Within PBE, ZnCd2S2Se (Imm2) is found to have a calculated smallest direct gap of 0.891 eV.

A sheet of Sb4S3Te3 (C2/m) (2 layers) was studied in PBE+D3(BJ), where its calculated smallest direct gap equals 0.363 eV.

ferroelectric orthorhombic zirconium oxide was studied in PBE, where its calculated smallest direct gap equals 3.979 eV. In the lab, ZrO2 (monoclinic, P21/c) shows a smallest direct gap of 5.3 eV (electron energy loss spectroscopy).

Within r²SCAN, the (110) surface of zinc-blende cadmium(II) telluride (9.2-Å-thick slab) is found to have a calculated smallest direct gap of 1.920 eV. Experiment gives bulk CdTe (cubic, F-43m) a band gap of 1.44 eV (direct).

The (110) surface of rock-salt calcia (Fm-3m) (5.1-Å-thick slab) was studied in PBE, where its calculated smallest direct gap equals 1.369 eV. Experimentally, bulk CaO (NaCl type, Fm-3m) has a smallest direct gap of 6.88 eV (single crystal, 2 K, direct gap at X point).

Within vdW-DF, the (11-20) surface of Al2NP (R3m) (8.7 Å film) is found to have a calculated smallest direct gap of 1.107 eV.

wurtzite zinc monoxide (P6_3mc) was studied in HSE06, where its calculated smallest direct gap equals 2.413 eV. In the lab, it shows a band gap of 3.3 eV (adamantine, 300 K).

ordered W0.5Mo0.5Te2 (Cm) was studied in HSE06@PBE, where its calculated smallest direct gap equals 1.505 eV.

Within HSE03, a sheet of SrPbPI (R3m) (1 layer) is found to have a calculated smallest direct gap of 1.556 eV.

tetragonal zircon bismuth orthovanadate was studied in PBE, where its calculated smallest direct gap equals 2.579 eV.

The (110) surface of ordered Hf0.5Zr0.5O2 (I4_1/a) (5.4-Å-thick slab) was studied in HSE06@PBE, where its calculated smallest direct gap equals 4.760 eV.

The (11-20) surface of YbNaS2 (R-3m) (7.8-Å-thick slab) was studied in LAK (remark: 4f levels left out), where its calculated smallest direct gap equals 3.155 eV.

Within HSE06, the (111) surface of cubic barium difluoride (Fm-3m) (3.6-Å-thick slab) is found to have a calculated smallest direct gap of 7.331 eV. In experiments on bulk BaF2 (Fm-3m), the smallest direct gap is 11.0 eV (far-UV reflectance).

Within LDA, ordered Mg0.5Cd0.5Cl2 (C2/m) is found to have a calculated smallest direct gap of 3.772 eV.

ordered AlAs0.5Sb0.5 (P-4m2) was studied in PBE, where its calculated smallest direct gap equals 1.111 eV.

Within r²SCAN+rVV10, the (10-10) surface of wurtzite GaSb (P63mc) (15.2 Å film) is found to have a calculated smallest direct gap of 0.813 eV. Experimentally, GaSb (P63mc) has a band gap of 0.84 eV (nanostructure, monochromated valence EELS onset).

The (11-20) surface of CdZn2Te3 (P3m1) (8.7 Å film) was studied in LDA, where its calculated smallest direct gap equals 1.643 eV.

Within PBEsol, the (100) surface of HfSnO4 (Cmmm) (10.2-Å-thick slab) is found to have a calculated smallest direct gap of 1.221 eV.

Within PBE, the (11-20) surface of ordered InP0.5Sb0.5 (P3m1) (4.4-Å-thick slab) is found to have a calculated smallest direct gap of 1.591 eV.

Within HSE06, a two-dimensional (2D) nanosheet of trigonal antimony(III) iodide (1L) is found to have a calculated smallest direct gap of 2.915 eV. As measured, bulk SbI3 (R-3) has a band gap of 2.3 eV.

Within HSE06, a (001)-oriented film of titanium(IV) oxide (roughly 9 Å in thickness, outermost O sites occupied by S) is found to have a calculated smallest direct gap of 3.349 eV.

As2Te3 (C2/m) was studied in LDA (remark: doubtful: the gap is so narrow that the bands may be crossed or inverted), where its calculated smallest direct gap equals 0.414 eV. In the lab, it shows a band gap of 1.0 eV (298 K).

ordered PbS0.5Se0.5 (R-3m) was studied in PBEsol, where its calculated smallest direct gap equals 0.360 eV. In the lab, PbS0.5Se0.5 (alloy, Fm-3m) shows a band gap of 0.33 eV (300 K).

Within HSE06@PBE, the (001) surface of MgTa2O6 (P42/mnm) (4.6 Å film) is found to have a calculated smallest direct gap of 3.668 eV. As measured, bulk MgTa2O6 (P42/mnm) has a band gap of 4.28 eV (absorption edge in optical transmission).